Calculated properties

## tetragonal zinc arsenide Zn3As2 (P42/nmc, tetragonal)
r²SCAN+rVV10 results
a-axis length: 8.279 angstrom
unit-cell parameter c: 11.672 angstrom
measured: a = 8.316, c = 11.76 Å (Zn3P2 type)

## Cu12Sb4S13 tetrahedrite
optB86b-vdW results
a-axis length: 10.303 angstrom
measured: a = 10.327 Å (tetrahedrite)

## alpha-BeBr2
r²SCAN results
a-axis length: 5.767 angstrom
lattice constant b: 10.742 angstrom
unit-cell parameter c: 5.565 angstrom
measured: a = 5.569, b = 10.405, c = 5.543 Å (diffraction, on the paper's own axes)

## orthorhombic erbium bismuth tungsten oxide ErBiW2O9 (Pnma, orthorhombic)
rev-vdW-DF2 results
a-axis length: 32.030 angstrom
lattice constant b: 5.654 angstrom
unit-cell parameter c: 3.931 angstrom
measured: a = 32.112, b = 5.64, c = 3.958 Å (293 K, diffraction, on the paper's own axes)

## orthorhombic ScLaO3 (Pnma, orthorhombic)
MS2 results
a-axis length: 5.776 angstrom
lattice constant b: 8.085 angstrom
unit-cell parameter c: 5.659 angstrom
measured: a = 5.794, b = 8.095, c = 5.678 Å (295 K, on the paper's own axes)

## Na3As-type Na3Sb
PBE0 results
a-axis length: 5.330 angstrom
unit-cell parameter c: 9.480 angstrom
measured: a = 5.366 Å (Na3As type)

## B2 RuTi (Pm-3m, cubic)
r²SCAN0 results
a-axis length: 3.053 angstrom
measured: a = 3.06 Å (CsCl type)

## tetragonal platinum silicide Pt2Si (I4/mmm, tetragonal)
r²SCAN+rVV10 results
a-axis length: 3.936 angstrom
unit-cell parameter c: 5.928 angstrom
measured: a = 3.93, c = 5.92 Å (ZrH2 type)

## Rb2CuVS4 (Fddd)
revPBE results
a-axis length: 5.512 angstrom
lattice constant b: 14.085 angstrom
unit-cell parameter c: 24.868 angstrom
measured: a = 5.448, b = 13.31, c = 23.431 Å (X-ray diffraction, on the paper's own axes)

## chrysoberyl (Al2BeO4)
rVV10 results
a-axis length: 9.528 angstrom
lattice constant b: 5.547 angstrom
unit-cell parameter c: 4.476 angstrom
measured: a = 9.402, b = 5.475, c = 4.426 Å (diffraction, on the paper's own axes)

## CsCl-type AlPd
RPBE results
a-axis length: 3.098 angstrom
measured: a = 3.03 Å (B2, phase stable above 700 C)

## hcp Gd (P63/mmc, hexagonal)
rVV10 results
a-axis length: 3.611 angstrom
unit-cell parameter c: 5.765 angstrom
measured: a = 3.64, c = 5.78 Å (293 K)